First-principles data

| crystal | symmetry | case | functional | remark | result | lab value |
|---|---|---|---|---|---|---|
| AgInAsCl | I2₁2₁2₁ | - | PET-OMat-S (machine-learned potential) | without LO-TO splitting | highest phonon wavenumber at q = 0 (without LO–TO splitting) 239 cm-1 | - |
| TiNiSi₂ | P4/mmm | - | PBEsol | - | unit-cell parameter a 3.777 Å; c 3.501 Å; volumetric mass density 5.412 g/cm3; mean nearest-neighbour (NN) spacing 2.575 Å; shortest bond length from Si to its first coordination sphere 2.575 Å; first-shell Si bond distance (max.) 2.670 Å | - |
| Zn4Ta2O9 | P-3c1 | - | r2SCAN | - | mh* (harmonic average over directions) 1.481 m_0 | - |
| Co₃Ni₄Fe | P2/m | - | optB88-vdW | - | magnetic moment 1.22 Bohr magnetons per atom | - |
| magnesium metagermanate | P4mm | at p = 0.5 GPa | PET-OMat-S+D3(BJ) (machine-learned potential) | - | atomic volume 11.5 Å³/atom | MgGeO3 (C2/c) at ambient pressure: volume 10.88 Å³/atom (293 K, diffraction) |
| monoclinic cobalt monogermanide | - | -0.8% biaxial strain parallel to (001) | PBEsol | - | unit-cell parameter a 11.44 Å; unit cell dimension b 3.683 Å; c 4.889 Å; volumetric mass density 8.609 g/cm3; mean nearest-neighbour (NN) spacing 2.355 Å; shortest bond length from Ge to its first coordination sphere 2.337 Å | CoGe (C2/m): a = 11.65, b = 3.807, c = 4.945 Å (on the paper's own axes); unstrained CoGe (Ni3Sn4 type, C2/m): density 8.24 g/cm³ (pycnometric) |
| Co₂MnNi₃O₈ | R3̄m | - | PBE+U | - | largest atomic spin magnetic moment 3.180 μB | - |
| Y₃Sc₄N₇ | R3̄m | R3̄m chemical order, 43% hetero-pairs | PBE | - | E_form -1.79 eV/atom | - |
| Sn₂CSi | P2₁/m | - | r2SCAN | - | avg. NN distance at the C site (4 neighbors) 2.169 Å | - |
| Ni₃Pd | Pmm2 | - | EAM (force field) | - | bulk modulus K 144 GPa | - |
| rock-salt zirconium mononitride | Fm3̄m | - | LDA | - | atomic volume 11.5 Å³/atom | volume 11.99 Å³/atom (diffraction) |
| Ba₂ZrTiO₆ | P4/mmm | under uniaxial strain of +2.4% in the [110] direction | PBE | - | unit-cell parameter a 4.187 Å; c 8.179 Å; volumetric mass density 5.906 g/cm3; mean nearest-neighbour (NN) spacing 2.204 Å; shortest bond length from O to its first coordination sphere 1.948 Å; first-shell O bond distance (max.) 2.141 Å | - |
| Mn₂Te₃ | R3̄c | - | WC | - | magnetic moment 0.00 Bohr magnetons per atom | - |
| ordered Sn₀.₅Ge₀.₅Se | Pmc2₁ | +1.5% biaxial strain parallel to (001) | rev-vdW-DF2 | - | atomic volume 25.9 Å³/atom | - |
| CsLiMn₃O₆ | C2 | - | PBE+U | - | largest atomic spin magnetic moment 3.764 μB | - |
| K₂SbNbO₆ | Pmm2 | -1% biaxial strain parallel to (100) | r2SCAN | - | theoretical Eg^dir 2.306 eV | - |
| FeCo2Pd4 | R-3m | - | PET-OMat-S (machine-learned potential) | - | bulk modulus K 162 GPa | - |
| ordered Si₀.₅Ge₀.₅ | R3̄m | -2% biaxial strain parallel to (0001) | PBE | - | relative change in the (0001) interplanar spacing 0.788 % | - |
| AgCuSe | Cmcm | - | mBJ | - | mh* (harmonic average over directions) 0.481 m_0 | - |
| Fe₃Ni₂ | C2/m | under uniaxial strain of -0.75% in the [001] direction | PBEsol | - | theoretical Eg 0.00 eV | - |
| Al₂B₂N₃Sb | Amm2 | at p = 4 GPa | PBEsol | - | unit-cell parameter a 2.898 Å; unit cell dimension b 7.545 Å; c 9.868 Å; volumetric mass density 3.685 g/cm3; mean nearest-neighbour (NN) spacing 1.647 Å; shortest bond length from B to its first coordination sphere 1.431 Å | - |
| SrZrFe₄ | F4̄3m | at p = 4 GPa | r2SCAN | - | total DOS at the Fermi energy 0.886 states/eV per atom; spin polarization near EF -70.95 %; largest atomic spin magnetic moment 2.487 μB | - |
| FeCo₂Pd | P4mm | +2.4% biaxial strain parallel to (110) | PET-OMat-S (machine-learned potential) | - | energy difference ΔE with respect to the unstrained lattice 8.095 meV atom⁻¹; mean in-plane stress (negative in compression) 4.161 GPa | - |
| LaYLu2O6 | Pm | +2% uniaxial strain along [100] | revTPSS | - | electron band mass 0.52 m_0 | - |
| Hg₃S₂Se | Cm | - | Stillinger-Weber (force field) | - | frequency of the lowest Γ-point optical mode (negative values denote imaginary frequencies) 47.92 cm-1 | - |
| K₂Ag₂SeTe | P4mm | - | PBE | without LO-TO splitting | highest phonon wavenumber at q = 0 (without LO–TO splitting) 130 cm-1 | - |
| 2H-carborundum | P6₃mc | +0.8% biaxial strain parallel to (101̄0) | PBE+D3 | - | mh* (harmonic average over directions) 0.680 m_0; energy difference ΔE with respect to the unstrained lattice 2.205 meV atom⁻¹; mean in-plane stress (negative in compression) 4.273 GPa | unstrained SiC (alpha, wurtzite, P63mc): hole mass 1 m_e (300 K) |
| ScIn₂GaO₆ | R3 | +1.5% biaxial strain parallel to (0001) | r2SCAN | - | electron band mass 0.29 m_0 | - |
| InAu₇O₄ | C2/m | - | r2SCAN | - | E_form -0.07 eV/atom | - |
| boron nitride | - | two-dimensional (2D) nanosheet | non-SCC DFTB+LJ (tight binding) | - | frequency of the lowest Γ-point optical mode (negative values denote imaginary frequencies) 707.5 cm-1 | - |
| Sn₂Ge₂SSe₃ | Pm | - | rev-vdW-DF2 | - | shortest bond length from Se to its first coordination sphere 2.598 Å; first-shell Se bond distance (max.) 2.814 Å | - |
| KS₃Cl | R3m | - | MACE-MPA-0 (machine-learned potential) | without LO-TO splitting | highest phonon wavenumber at q = 0 (without LO–TO splitting) 475 cm-1 | - |